Simulation summary

Formula & Symmetry & Case & Functional & Remark & Result & measured \\
\hline
hexagonal Ni$_{2}$Mo & P6$_{3}$/mmc & - & EAM (force field) & - & lowest q = 0 optical phonon frequency ν$_{opt}$ (minus sign if imaginary) 60.29 1/cm & - \\
Ni3AgMg4 & Cmmm & - & PET-OMat-S (machine-learned potential) & - & lowest q = 0 optical phonon frequency ν$_{opt}$ (minus sign if imaginary) 75.68 1/cm & - \\
LiF & - & +1.6% uniaxial strain along [001], other dimensions held & GGA-PBEsol & - & lowest q = 0 optical phonon frequency ν$_{opt}$ (minus sign if imaginary) 259.5 1/cm; ⟨ε$_{∞}$⟩ 2.078; directionally averaged long-wavelength refractive index 1.442; n$_{e}$ − n$_{o}$ 0.003 & unstrained LiF (Fm-3m): electronic permittivity = 1.9 (from n squared), refractive index = 1.3921 (at 589.3 nm, 294 K) \\
tetragonal In$_{5}$TlBi$_{6}$ & P$\bar{4}$m2 & - & DFT-LDA & - & lowest q = 0 optical phonon frequency ν$_{opt}$ (minus sign if imaginary) 24.29 1/cm & - \\
Ti2CN & R-3m & - & GGA-PBEsol & - & lowest q = 0 optical phonon frequency ν$_{opt}$ (minus sign if imaginary) 234.6 1/cm & - \\
rock-salt ZrN & - & +3% uniaxial strain along [111] & PET-OMat-S (machine-learned potential) & - & lowest q = 0 optical phonon frequency ν$_{opt}$ (minus sign if imaginary) 449.7 1/cm & - \\
monoclinic CoCu & C2/m & - & MACE-MPA-0 (machine-learned potential) & - & lowest q = 0 optical phonon frequency ν$_{opt}$ (minus sign if imaginary) 116.4 1/cm & - \\
tetragonal Mg$_{5}$S$_{2}$Se$_{2}$Te & I4mm & - & PET-MAD-S 1.6 (machine-learned potential) & - & lowest q = 0 optical phonon frequency ν$_{opt}$ (minus sign if imaginary) 54.38 1/cm & - \\
β-cristobalite SiO$_{2}$ & I$\bar{4}$2d & - & GGA-PBE & - & lowest q = 0 optical phonon frequency ν$_{opt}$ (minus sign if imaginary) 123.5 1/cm; ⟨ε$_{∞}$⟩ 2.199 & SiO2 (amorphous): electronic permittivity = 2.25 \\
cubic SrTiO$_{3}$ & - & at 6 GPa & GGA-PBEsol & doubtful & lowest q = 0 optical phonon frequency ν$_{opt}$ (minus sign if imaginary) 80.96 1/cm & - \\
wurtzite BAs & P6$_{3}$mc & - & GGA-PBEsol & - & lowest q = 0 optical phonon frequency ν$_{opt}$ (minus sign if imaginary) 130.3 1/cm; ⟨ε$_{∞}$⟩ 9.715; directionally averaged long-wavelength refractive index 3.117 & BAs (F-43m): refractive index = 3.04 (at 908 nm, Fabry-Perot interference) \\
2H-WSe2 & P63/mmc & -1.2% uniaxial strain along [0001] & MACE-MPA-0+D3(BJ) (machine-learned potential) & - & lowest q = 0 optical phonon frequency ν$_{opt}$ (minus sign if imaginary) 24.04 1/cm & - \\
monoclinic Br$_{2}$Cl$_{3}$F$_{3}$ & Cm & - & PET-MAD-S 1.6+D3(BJ) (machine-learned potential) & - & lowest q = 0 optical phonon frequency ν$_{opt}$ (minus sign if imaginary) 53.07 1/cm & - \\
orthorhombic MgZnO$_{2}$ & Pmc2$_{1}$ & +0.8% uniaxial strain along [100] & GGA-PBEsol & - & lowest q = 0 optical phonon frequency ν$_{opt}$ (minus sign if imaginary) 100.5 1/cm & - \\
CdZnO2 & P3m1 & - & PET-OMat-S (machine-learned potential) & - & lowest q = 0 optical phonon frequency ν$_{opt}$ (minus sign if imaginary) 69.87 1/cm & - \\
orthorhombic TaNbSb$_{2}$ & Imm2 & - & revPBE & - & lowest q = 0 optical phonon frequency ν$_{opt}$ (minus sign if imaginary) 97.09 1/cm & - \\
trigonal ScCu$_{2}$InO$_{4}$ & P$\bar{3}$m1 & - & r²SCAN & - & lowest q = 0 optical phonon frequency ν$_{opt}$ (minus sign if imaginary) 45.85 1/cm & - \\
tetragonal Zr$_{2}$CN & P4/mmm & +3% biaxial strain in the (100) plane & r²SCAN & - & lowest q = 0 optical phonon frequency ν$_{opt}$ (minus sign if imaginary) 194.1 1/cm & - \\
RuPtO4 & Cmmm & - & GGA-PBEsol & - & lowest q = 0 optical phonon frequency ν$_{opt}$ (minus sign if imaginary) 65.53 1/cm & - \\
cubic CuCd & Fd$\bar{3}$m & - & PET-OMat-S (machine-learned potential) & - & lowest q = 0 optical phonon frequency ν$_{opt}$ (minus sign if imaginary) 93.41 1/cm & - \\
orthorhombic TiSiO$_{4}$ & Cmmm & +1.5% biaxial strain in the (001) plane & PET-MAD-S 1.6 (machine-learned potential) & - & lowest q = 0 optical phonon frequency ν$_{opt}$ (minus sign if imaginary) 85.34 1/cm & - \\
tetragonal Al$_{2}$SbAs & P$\bar{4}$m2 & - & PET-OMat-S (machine-learned potential) & - & lowest q = 0 optical phonon frequency ν$_{opt}$ (minus sign if imaginary) 49.98 1/cm & - \\
orthorhombic MnFeNi$_{2}$ & Pmmm & - & MEAM (force field) & not the ground state & lowest q = 0 optical phonon frequency ν$_{opt}$ (minus sign if imaginary) 125.1 1/cm & - \\
BN & P63/mmc & - & rVV10 & - & lowest q = 0 optical phonon frequency ν$_{opt}$ (minus sign if imaginary) 36.08 1/cm & - \\